At the DFT-r2SCAN level, delafossite PdCrO$_{2}$ shows a modulus of rigidity of 72 GPa and a modulus of elasticity in tension of 192 GPa. At the DFT-r2SCAN level, inverse trirutile Mn$_{2}$TeO$_{6}$ (#136) shows a modulus of rigidity of 77 GPa and a modulus of elasticity in tension of 203 GPa. According to r2SCAN+U, Ca$_{2}$FeCrO$_{5}$ (#62) has a modulus of rigidity of 69 GPa and a modulus of elasticity in tension of 178 GPa. At the DFT-r2SCAN level, Tb$_{2}$Ni$_{2}$In (#65) shows a modulus of rigidity of 38 GPa and a modulus of elasticity in tension of 99 GPa. According to DFT-r2SCAN, TiV$_{2}$C (#129) has a modulus of rigidity of 87 GPa and a modulus of elasticity in tension of 226 GPa. According to DFT-r2SCAN, D022 NbAl3 (I4/mmm) has a modulus of rigidity of 115 GPa and a modulus of elasticity in tension of 269 GPa. According to r2SCAN+U, MnSn$_{2}$O$_{6}$ (#136) has a modulus of rigidity of 107 GPa and a modulus of elasticity in tension of 275 GPa. According to r2SCAN+rVV10, Sn$_{3}$WO$_{6}$ (#15) has a modulus of rigidity of 19 GPa and a modulus of elasticity in tension of 49 GPa. According to DFT-PBEsol, ZrTiCo (Imma) has a modulus of rigidity of 65 GPa and a modulus of elasticity in tension of 170 GPa. According to r2SCAN+rVV10, Ba$_{2}$NiZn (#160) has a modulus of rigidity of 6 GPa and a modulus of elasticity in tension of 17 GPa. At the r2SCAN+rVV10 level, Cd3Zn2TeSe4 (Imm2) shows a modulus of rigidity of 19 GPa and a modulus of elasticity in tension of 51 GPa. At the DFT-PBEsol level, Sr$_{3}$Ni$_{7}$N$_{4}$ (#71) shows a modulus of rigidity of 42 GPa and a modulus of elasticity in tension of 111 GPa. According to DFT-r2SCAN, TbMgPd (#189) has a modulus of rigidity of 18 GPa and a modulus of elasticity in tension of 49 GPa. According to r2SCAN+rVV10, Hg$_2$Sn$_2$Sb$_3$P (C2) has a modulus of rigidity of 22 GPa and a modulus of elasticity in tension of 56 GPa. At the DFT-r2SCAN level, HfTa$_{6}$Mo$_{5}$ (#71) shows a modulus of rigidity of 71 GPa and a modulus of elasticity in tension of 192 GPa. At the DFT-r2SCAN level, Ba$_{2}$Bi$_{2}$O$_{5}$ (#14) shows a modulus of rigidity of 25 GPa and a modulus of elasticity in tension of 64 GPa. At the DFT-r2SCAN level, Lu$_{2}$UO$_{6}$ (#13) shows a modulus of rigidity of 76 GPa and a modulus of elasticity in tension of 198 GPa. At the r2SCAN+U level, alpha-Sr$_{2}$VO$_{4}$ shows a modulus of rigidity of 74 GPa and a modulus of elasticity in tension of 186 GPa. According to DFT-r2SCAN, BaGdCl$_{5}$ (#15) has a modulus of rigidity of 16 GPa and a modulus of elasticity in tension of 43 GPa. According to DFT-r2SCAN, La4CoNi (P21/m) has a modulus of rigidity of 13 GPa and a modulus of elasticity in tension of 34 GPa. According to DFT-r2SCAN, FeCoB$_{3}$ (#63) has a modulus of rigidity of 122 GPa and a modulus of elasticity in tension of 312 GPa. At the DFT-r2SCAN level, LiScGeO4 (Pnma) shows a modulus of rigidity of 63 GPa and a modulus of elasticity in tension of 157 GPa. According to r2SCAN+rVV10, CaSb2 (C2/m) has a modulus of rigidity of 15 GPa and a modulus of elasticity in tension of 40 GPa. When Sc2Si2O7 (beta (type C), C2/m) is measured, the Young's modulus is 229 GPa (ceramic, 300 K, nanoindentation). At the DFT-r2SCAN level, Sc$_{2}$Si$_{2}$O$_{7}$ (#2) shows a modulus of rigidity of 52 GPa and a modulus of elasticity in tension of 133 GPa.